K2Ag4S3 (C2/m): calculated and measured properties

Volume: calculated: r2SCANh 22.91 Å³/atom; PET-OMAD-S (machine-learned potential) 21.99 Å³/atom; r2SCAN 22.89 Å³/atom; PBE 23.61 Å³/atom; HSE06 23.37 Å³/atom; PBEsol 22.04 Å³/atom; r2SCAN+rVV10 22.32 Å³/atom | expt.: 22.82 Å³/atom (diffraction)